Relaxed structures from a DFT study of Br on O's site in MoO3 (Pnma)

They can include metastable forms and reference structures, such as a clean host or a free molecule. Learned potentials proposed many of the starting structures, and made any amorphous part.

A periodic cell (BrMo32O95, charge -4, net moment 1 μB), relaxed in DD-RSH-CAM with forces of up to 0.31 eV/Å left:
128
Lattice="0 7.3568 -7.8071 0 -7.3568 -7.8071 -13.7642 0 0" pbc="T T T"
Mo -5.463 0.921 -13.995
O -3.842 0.921 -13.781
O -5.93 -0.917 -13.693
O -1.297 -0.934 -13.729
O -12.705 0.92 -13.571
O -7.703 0.922 -13.604
O -9.837 -1.023 -13.486
Mo -8.211 -0.937 -13.389
Mo -1.47 -0.922 -11.958
Mo -1.47 2.762 -11.957
O -0.919 -2.762 -11.781
O -5.601 -2.745 -11.779
O -3.097 -0.917 -11.82
O -5.627 0.922 -11.779
O -0.907 0.919 -11.792
O -3.097 2.758 -11.821
O -12.939 -0.913 -11.676
O -12.939 2.753 -11.675
O -10.831 -2.743 -11.603
O -8.014 -0.906 -11.633
O -10.858 0.92 -11.644
O -8.013 2.749 -11.634
Mo -12.449 -2.757 -11.384
Mo -12.471 0.92 -11.355
Mo -5.437 -2.746 -10.088
Mo -5.437 0.922 -10.088
Mo -5.437 4.589 -10.089
O -3.817 -2.746 -9.861
O -3.816 0.921 -9.889
O -3.817 4.588 -9.861
O -5.918 -4.59 -9.795
O -1.309 -4.577 -9.805
O -9.804 -4.443 -9.76
O -5.91 -0.909 -9.777
O -1.288 -0.898 -9.824
O -1.288 2.738 -9.825
O -5.91 2.753 -9.777
O -12.612 -2.741 -9.69
O -7.627 -2.735 -9.7
O -9.856 -0.924 -9.659
O -12.584 0.919 -9.663
O -7.675 0.922 -9.666
O -9.856 2.766 -9.66
O -12.612 4.582 -9.69
O -7.627 4.579 -9.7
Mo -8.189 -4.563 -9.551
Mo -8.229 -0.91 -9.514
Mo -8.229 2.753 -9.515
Mo -1.475 -0.895 -8.063
Mo -1.475 2.735 -8.063
Mo -1.501 6.38 -8.05
Mo -1.501 -4.541 -8.049
O -5.637 -6.436 -7.879
O -0.958 -6.437 -7.881
O -3.128 -4.563 -7.904
O -5.608 -2.757 -7.876
O -0.963 -2.719 -7.877
O -3.103 -0.872 -7.922
O -5.605 0.921 -7.878
O -0.879 0.92 -7.865
O -3.103 2.713 -7.922
O -5.608 4.602 -7.877
O -0.963 4.558 -7.878
O -3.128 6.405 -7.906
Br -10.44 -6.435 -7.776
O -8.058 -4.58 -7.784
O -13.012 -4.528 -7.786
O -12.913 -0.912 -7.774
O -12.914 2.752 -7.775
O -13.012 6.368 -7.785
O -8.058 6.422 -7.785
O -10.821 -2.788 -7.684
O -8.057 -0.925 -7.738
O -10.803 0.921 -7.682
O -8.058 2.768 -7.738
O -10.821 4.628 -7.684
Mo -12.442 -2.755 -7.471
Mo -12.424 0.92 -7.46
Mo -12.442 4.594 -7.472
Mo -12.773 -6.437 -7.428
Mo -5.446 -2.753 -6.185
Mo -5.445 0.921 -6.185
Mo -5.446 4.596 -6.186
O -3.826 -2.749 -5.96
O -3.826 0.921 -5.957
O -3.826 4.592 -5.96
O -5.93 -4.597 -5.887
O -1.296 -4.583 -5.922
O -5.916 -0.917 -5.889
O -1.284 -0.902 -5.91
O -1.284 2.742 -5.91
O -5.916 2.76 -5.89
O -7.652 -2.756 -5.79
O -12.618 -2.747 -5.775
O -12.584 0.92 -5.765
O -7.675 0.922 -5.806
O -12.618 4.586 -5.775
O -7.651 4.6 -5.79
O -9.837 -4.492 -5.677
O -9.865 -0.921 -5.728
O -9.865 2.763 -5.727
Mo -8.211 -4.576 -5.582
Mo -8.234 -0.913 -5.636
Mo -8.233 2.757 -5.636
Mo -1.465 -0.92 -4.155
Mo -1.465 2.759 -4.155
O -5.601 -2.769 -3.972
O -0.919 -2.755 -3.974
O -3.093 -0.921 -4.012
O -5.614 0.922 -3.977
O -0.916 0.92 -3.952
O -3.093 2.761 -4.013
O -12.928 -0.921 -3.864
O -8 -0.922 -3.876
O -12.928 2.761 -3.863
O -8 2.766 -3.876
O -10.831 -2.773 -3.796
O -10.827 0.92 -3.699
Mo -12.449 -2.76 -3.577
Mo -12.458 0.92 -3.552
Mo -5.46 0.922 -2.285
O -3.841 0.921 -2.052
O -9.804 -1.071 -1.953
O -5.918 -0.924 -1.989
O -1.308 -0.94 -1.999
O -12.7 0.919 -1.874
O -7.683 0.922 -1.913
Mo -8.188 -0.95 -1.744
